{"formula": "Ni3ZnO4", "sg": "I4/mmm", "xc": "DFT-HSE06", "largest atom-resolved magnetic moment [μB]": 1.68, "μ_0M_s [T]": 0.00, "energy advantage of parallel spin alignment over the best alternative arrangement [meV per magnetic atom]": -95}
{"formula": "Mg10C9N18Br2", "sg": "P-3m1", "xc": "r2SCAN+rVV10", "mass density [g/cm3]": 2.74, "energy relative to competing phases [meV/atom]": 32, "cohesive energy [eV/atom]": 5.37}
{"formula": "V3S", "sg": "P4_2/nbc", "xc": "DFT-r2SCAN", "average volume per atom [Å³ per atom]": 12, "measured": "V3S (I-42m): volume = 12.86 Å³/atom (diffraction)"}
{"formula": "IrRhO4", "sg": "Cmmm", "xc": "DFT-r2SCAN", "formation energy per atom [eV/atom]": -1.0}
{"formula": "Ga3LiAs2Te2", "sg": "F-43m", "xc": "DFT-HSE06", "computed VBM–CBM gap [eV]": 1.2}
{"formula": "TaScC2", "sg": "P6_3/mmc", "xc": "DFT-r2SCAN", "modulus of rigidity (G) [GPa]": 158, "E [GPa]": 388}
{"formula": "Be7HgTe8", "sg": "F-43m", "case": "hydrogen in an interstitial position", "xc": "r2SCAN+rVV10, against HSE06's band edges", "donor ionization energy ΔE_D from the conduction band edge [eV]": 1.40, "acceptor CTL w.r.t. VBM [eV]": 0.55, "depth of the deepest CTL from the closest band edge [eV]": 0.55, "formation energy of interstitial H⁺ with the Fermi level at the valence band maximum [eV]": 1.65}
{"formula": "Cd2TeSe", "sg": "P-4m2", "xc": "DFT-HSE06", "computed VBM–CBM gap [eV]": 1.4}
{"formula": "LaHf3N4", "sg": "P63/mmc", "xc": "DFT-HSE06", "computed VBM–CBM gap [eV]": 0.0}
{"formula": "Na2AuAs", "sg": "Cmcm", "xc": "DFT-r2SCAN", "B_0 [GPa]": 34}
{"formula": "LaAgOTe", "sg": "P4/nmm", "case": "elements: metals", "xc": "DFT-r2SCAN", "remark": "another defect is cheaper", "formation energy of the most stable exchange antisite pair [eV]": 4.17}
{"formula": "double perovskite NbCoSr2O6", "sg": "Fm-3m", "xc": "r2SCAN+U", "mass density [g/cm3]": 5.99, "energy relative to competing phases [meV/atom]": -18}
{"formula": "(001) Pb2Ba3O3 surface", "sg": "I4/mmm", "xc": "the study of adsorption in HSE06 (starting from r2SCAN+rVV10's structures)", "remark": "on one of two sides that nearly tie", "adsorption energy E_ads of H at the HSE06 level [eV]": 0.69}
{"formula": "HfCu2Te4", "sg": "R-3m", "xc": "r2SCAN+rVV10", "mass density [g/cm3]": 7.17, "energy relative to competing phases [meV/atom]": 63, "cohesive energy [eV/atom]": 3.96, "electronic density of states at the Fermi level N(E_F) [per eV per atom]": 0.35}
{"formula": "Ge17Se2", "sg": "R-3m", "xc": "r2SCAN+rVV10", "formation energy per atom [eV/atom]": 0.0}
{"formula": "PbGaF5", "sg": "P212121", "xc": "DD-r2SCANH with spin-orbit coupling", "smallest vertical gap relative to the band gap E_g, both from DD-r2SCANH [eV]": 0.00}
{"formula": "TlTi11Ge11TaO48", "sg": "Amm2", "xc": "DFT-HSE06", "computed VBM–CBM gap [eV]": 3.0}
{"formula": "TiMg6O8", "sg": "Cmcm", "xc": "DFT-HSE06", "computed VBM–CBM gap [eV]": 5.4}
{"formula": "MoSi2O7", "sg": "Cc", "xc": "r2SCAN+U", "modulus of rigidity (G) [GPa]": 26, "E [GPa]": 54}
{"formula": "BaCs4Cl6", "sg": "R-3c", "xc": "DFT-r2SCAN", "mass density [g/cm3]": 3.30, "energy relative to competing phases [meV/atom]": 23, "cohesive energy [eV/atom]": 3.56}
{"formula": "Sn3Ni20B6N", "sg": "I4mm", "case": "treated as non-magnetic", "xc": "DFT-r2SCAN", "mass density [g/cm3]": 8.68, "cohesive energy [eV/atom]": 5.00, "electronic density of states at the Fermi level N(E_F) [per eV per atom]": 0.631}
{"formula": "Sc3HfTaSnB8Sb", "sg": "P3m1", "xc": "DFT-r2SCAN", "B_0 [GPa]": 139}
{"formula": "LiZn5V5O21S", "sg": "P1", "xc": "r2SCANh", "computed minimum direct energy gap [eV]": 3.59, "mass density [g/cm3]": 4.07, "energy relative to competing phases [meV/atom]": 31}
{"formula": "In2SrBa2Se6", "sg": "C2/m", "xc": "DFT-HSE06", "computed VBM–CBM gap [eV]": 2.1}